First-principles data

When MnCr2SnO6 [R3] is calculated with TASK, the largest spin moment on one atom is 4.582 μB.
We ran mTASK on Ba2LaRuO6 [R-3] (+2% [11-20] uniaxial strain, lateral dimensions fixed) (remark: not the ground state) and found that its largest spin moment on one atom is 2.251 μB. In experiments on unstrained Ba2LaRuO6 (P-1), the ordered moment is 1.96 μB (powder, for Ru, neutron diffraction).
When Ca5VO6 [C2/m] is calculated with MVS (remark: not the ground state), the largest spin moment on one atom is 2.597 μB.
When Ba2LaFeO6 [Fm-3m] is calculated with LAK (remark: not the ground state), the largest spin moment on one atom is 2.849 μB.
We ran hybrid DFT (HSE06) on MgNiO2 [P4/mmm] and found that its largest spin moment on one atom is 1.758 μB.
When ErLuV2O8 [I-4] is calculated with DFT (r2SCAN), the largest spin moment on one atom is 2.961 μB.
We ran r2SCAN+SOC on CrCu2ScN [P4/mmm] (remark: doubtful: a reported test of magnetic order or of stability may not show what is said of it) and found that its largest spin moment on one atom is 2.823 μB.
When SrMn2As2 [I4/mmm] (at 0.5 GPa) is calculated with DFT (r2SCAN), the largest spin moment on one atom is 3.990 μB. Experimentally, SrMn2As2 (trigonal CaAl2Si2-type, P-3m1) at ambient pressure has an ordered moment of 3.6 μB (for Mn, neutron diffraction).
We ran MS1 on chromium silicon telluride [R-3] (uniaxially strained by +1.6% along [1-100]) and found that its largest spin moment on one atom is 3.141 μB. When unstrained CrSiTe3 (rhombohedral van der Waals layered, R-3) is measured, the ordered moment is 2.8 μB (single crystal, for Cr, 2 K, isothermal magnetization).
When AgNi2AlO4 [I-42m] ((110) in-plane biaxial strain of +2.4%) is calculated with r2SCAN+rVV10, the largest spin moment on one atom is 1.627 μB, the energy relative to the unstrained cell is -48.04 meV/atom and the mean in-plane stress, positive in tension is -1.053 GPa.
When titanium aluminide [Fd-3m] is calculated with DFT (r2SCAN) (remark: doubtful: two programs disagree under PBEsol), the largest spin moment on one atom is 1.235 μB.
We ran r2SCAN+rVV10 on TiV2MoO6 [R3] (+2.4% biaxial strain in the (11-20) plane) (remark: doubtful) and found that its largest spin moment on one atom is 1.725 μB.
When NiRhF6 [R-3] is calculated with sX-LDA, the largest spin moment on one atom is 1.847 μB.
We ran r2SCAN+D3(BJ) on LiRuF6 [P312] ((11-20) in-plane biaxial strain of +3%) and found that its largest spin moment on one atom is 1.833 μB, its energy relative to the unstrained cell is 4.588 meV/atom and its mean in-plane stress, positive in tension is 1.992 GPa.
We ran DFT (r2SCAN) on K4CuP2S8 [P-1] and found that its largest spin moment on one atom is 0.393 μB.
When orthorhombic copper germanate ((001) in-plane biaxial strain of -0.5%) is calculated with HSE03 (remark: not the ground state), the largest spin moment on one atom is 0.772 μB.